DFT results

According to r2SCAN+U with independent particles and HSE06's gap, where absorption reaches 1 per μm, Al3CrO6 (R3) (gap: HSE06, wavelength: 589, thickness: 500) (remark: by direct transitions alone, 0.08 eV above the indirect gap) has an absorption onset (α = 1 μm⁻¹) of 5.70 eV.
According to PBE0, Pb2CdF6 (P-3m1, no. 164) has a cell volume per atom of 16.1 A^3/atom.
According to PBE, PbGeTeSe (R3m, no. 160) has a formation energy of -0.30 eV per atom.
At the r2SCAN level, Sc2Cu5Al (R-3m, no. 166) shows a formation energy of -0.28 eV per atom.
At the PBE level, Sc5In3N (I4/mcm) (no spin) shows a volumetric mass density of 4.90 g/cc, a cohesive energy (E_coh) of 4.32 eV per atom and a density of states at the Fermi energy of 0.59 per eV per atom.
At the HSE06 level, CaGa2Se4 (I-4, no. 82) shows a computed lowest direct bandgap of 3.24 eV.
At the r2SCAN level, MgAlO(PO4) (P21/c) shows a net magnetization of 0.00 μB/atom.
At the r2SCAN level, CsBaAg4 (P6/mmm, no. 191) (treated as non-magnetic) shows a rigidity modulus of 11 GPa and a Young's modulus of elasticity of 30 GPa.
According to PBE, Sm3Ru (Pnma, no. 62) (remark: 4f moments left out) has a net magnetization of 0.00 μB/atom.
According to r2SCAN+U, orthorhombic La2CoO4 has a volumetric mass density of 6.83 g/cc and a decomposition energy (negative if stable) of 11 meV per atom.
At the r2SCAN level, Ba3Zr3O6(BO3)2 (P-62m, no. 189) shows a volumetric mass density of 5.16 g/cc, a decomposition energy (negative if stable) of 11 meV per atom and a cohesive energy (E_coh) of 6.86 eV per atom.
According to PBE, AgCl3 (P-6m2, no. 187) has a net magnetization of 0.00 μB/atom.
According to PBE, Zr4Ru5Rh2As6 (I4/mmm, no. 139) has a volumetric mass density of 9.25 g/cc, a cohesive energy (E_coh) of 5.90 eV per atom and a density of states at the Fermi energy of 0.37 per eV per atom.
At the HSE06 level, LiMnP (P4/nmm, no. 129) shows a largest atom-resolved magnetic moment of 4.17 μB, a volume magnetization μ0M of 0.00 T and a ferromagnetic stabilization energy relative to the lowest competing magnetic order of -365 meV per magnetic atom.
At the r2SCAN level, MgB2C2 (P-3m1, no. 164) shows a cell volume per atom of 7.4 A^3/atom.
At the r2SCAN+D3 level, Mg(OH)2 (Pmn21, no. 31) shows a formation energy of -1.85 eV per atom. As measured, Mg(OH)2 (brucite, P-3m1) has a formation enthalpy of -924.5 kJ/mol (298 K, calorimetry).
At the PBE level, Mg3Sn13 (Im-3m) shows an incompressibility of 47 GPa.
According to r2SCAN, CrWI2Cl4 (P-1) has a net magnetization of 0.00 μB/atom.
At the HSE06 level, Mg2SiS4 (Fd-3m, no. 227) shows a computed bandgap of 2.23 eV.
According to HSEsol, K4NaAl5Te10 (I-4, no. 82) has a computed band gap including spin-orbit coupling of 2.77 eV, a volumetric mass density of 3.81 g/cc and a decomposition energy (negative if stable) of 37 meV per atom.
At the r2SCAN+U+rVV10 level, Sr2MnTaO6 (I4/m, no. 87) shows a volumetric mass density of 6.80 g/cc and a decomposition energy (negative if stable) of -28 meV per atom.
At the r2SCAN level, ClF5 (Pnma, no. 62) shows a cell volume per atom of 14.4 A^3/atom.
At the r2SCAN+rVV10 level, Ba3CeS7 (Imm2, no. 44) shows a cell volume per atom of 27.6 A^3/atom.
According to r2SCAN+U, HgMn3O6 (C2/m, no. 12) has a net magnetization of 0.94 μB/atom.
According to r2SCAN, Li4Cu2Ga13 (R3m, no. 160) has a formation energy of -0.13 eV per atom.
According to r2SCAN, cubic double perovskite Sr2CoFeO6 has a largest atom-resolved magnetic moment of 2.71 μB, a volume magnetization μ0M of 0.74 T, an abs(P(EF)) of 88 % and a ferromagnetic stabilization energy relative to the lowest competing magnetic order of 57 meV per magnetic atom. In experiments on SrFe0.5Co0.5O3 (alloy, Pm-3m), the saturation moment per atom is 0.604 μB.
At the r2SCAN level, BaGd2O4 (Pnma) shows a formation energy of -3.48 eV per atom.
According to r2SCAN+rVV10, Ba2IrTaS6 (P-3m1, no. 164) has a cell volume per atom of 23.0 A^3/atom.
At the HSE06 level, RbTlI2 (I41/amd, no. 141) shows a computed bandgap of 3.73 eV.
At the PBE level, NbN (P63/mcm, no. 193) shows a formation energy of -0.93 eV per atom. Measurements on NbN (phase not stated) find a formation enthalpy of -235.1 kJ/mol, or -1.218 eV/atom (298 K).
At the r2SCAN+D4 level, Hf2ZrO6 (P-31m) shows a cell volume per atom of 14.2 A^3/atom.
According to r2SCAN, SrCuF6 (R-3m, no. 166) (remark: the magnetic order is undecided) has a largest atom-resolved magnetic moment of 0.66 μB, a volume magnetization μ0M of 0.12 T, an abs(P(EF)) of 100 % and a ferromagnetic stabilization energy relative to the lowest competing magnetic order of 1 meV per magnetic atom.